DFT results

crystal; symmetry; case; functional; remark; result; experiment
monoclinic Ti2Ta2NbC5; C2/m; -; DFT (r2SCAN); -; ΔHf -0.85 eV per atom; -
zinc-blende GaSb; F-43m; -; hybrid DFT (HSE06); -; "theoretical Eg^dir 0.77 eV; theoretical band gap in the presence of spin-orbit coupling 0.53 eV"; band gap 0.72 eV (zinc blende, 300 K, optical absorption), band gap 0.7 eV (zincblende, 300 K)
(110)-oriented tetragonal Cd2OTe surface; I-42d; -; r²SCAN+rVV10; -; γ_surf 0.58 J/m2; -
triclinic Na4CrO5; P1; -; r²SCAN+U; -; "theoretical density 2.58 g/cm^3; decomposition energy (negative if stable) 16 meV/atom"; -
CdAl4As4Se; R3m; -; r²SCAN+rVV10; -; magnetic moment per atom 0.00 μB/atom; -
double perovskite Sr2NiWO6; I4/m; -; r²SCANh; -; "theoretical Eg^dir 3.97 eV; theoretical density 7.02 g/cm^3; decomposition energy (negative if stable) -37 meV/atom"; "band gap 3.3 eV (powder, UV-vis diffuse reflectance); Sr2NiWO6 (tetragonal double perovskite, I4/m): density 6.97 g/cm³ (powder, nanostructure, 292 K, X-ray density, nanocrystalline, 49 nm crystallites, XRD Rietveld refinement)"
ZrTi3C2; P-3m1; -; DFT (r2SCAN); -; "largest atomic magnetic moment 0.05 μ_B; μ0M 0.06 T; absolute spin polarisation at the Fermi level 8 %"; -
rhombohedral Y(NO3)3; R3; -; DFT (r2SCAN); -; bulk modulus B0 16 GPa; -
Mn2CoAl2B2; Cmmm; (170) surface; DFT (r2SCAN); -; γ_surf 2.45 J/m2; -
ZrNiH3; Cmcm; -; DFT (r2SCAN); -; magnetic moment per atom 0.00 μB/atom; -
monoclinic KTcO4; P21/c; -; hybrid DFT (HSE06); relaxed again to a b axis 8% longer than its try's; "HSE06 bulk modulus 10 GPa; elastic shear modulus μ at the HSE06 level 6 GPa; modulus of elasticity (HSE06) 16 GPa"; -
monoclinic Sr6Y2Ga4O15; P2/c; -; G0W0 with spin-orbit coupling; -; theoretical band gap Eg 6.07 eV; -
tetragonal FeRh2Cd; P4/mmm; -; DFT (r2SCAN); -; ΔHf -0.23 eV per atom; -
orthorhombic K2Se3; Cmc21; -; DFT (r2SCAN); -; volume per atom 31.0 A^3/atom; volume 30.89 Å³/atom (diffraction)
orthorhombic Ba2Sb2O7; Imma; -; DD-r²SCANH with spin-orbit coupling; -; theoretical band gap Eg 3.94 eV; -
monoclinic Cs3Au; C2/m; -; optB86b-vdW; -; magnetic moment per atom 0.00 μB/atom; -